Simulation summary

crystal; space group; system; measured; theory; computed direct band gap [eV]
ZrBaGe2O7; Imma, No. 74; -; -; PBE; 2.206
TiSn2S4Se2; P3m1; -; -; HSE03; 0.882
silicon(IV) oxide; Pna21, No. 33; (001) in-plane biaxial strain of +3%; unstrained SiO2 (P42/mnm): optical gap 8.75 eV (single crystal, 290 K, optical absorption threshold); HSE06@PBE; 7.239
ordered Na0.5Li0.5GaSe2; C2221, No. 20; +1.5% strain applied along the [010] axis; -; PBE; 1.987
ordered Sc0.5Al1.5BN3; P3m1, No. 156; under 16 GPa pressure; -; GW (G0W0@PBE); 4.634
diniobium pentoxide; Pbam, No. 55; -; Nb2O5 (orthorhombic, Pbam): band gap 3.5 eV; PBE0@PBE; 5.189
Ga6AlP2As5; Cm; +1% uniaxial strain along [100], other dimensions held; -; MS2; 1.123
PbCdS2; R3m; -; -; HSE06@PBE; 2.427
ordered Hf0.5Ti0.5O2; P-4m2, No. 115; under 20 GPa pressure; -; GW (G0W0@PBE); 4.069
LiC; Immm, No. 71; (001) in-plane biaxial strain of +2%; -; PBE; 3.731
Li2BiNbO6; Amm2; -3% uniaxial strain along [010]; -; B3LYP; 2.107
InGaS2; -; sheet; -; PBE0@PBE; 3.560
ordered MoS0.5Se1.5; P3m1, No. 156; -; -; PBE; 1.208
AlGa5As6; P-4m2, No. 115; under 6 GPa pressure; -; PBEsol; 1.139
HfSiC2; P63mc; -; -; PBE0@PBE; 2.465
Al4GaInN6; Cm, No. 8; -; -; PBE0@PBE; 4.003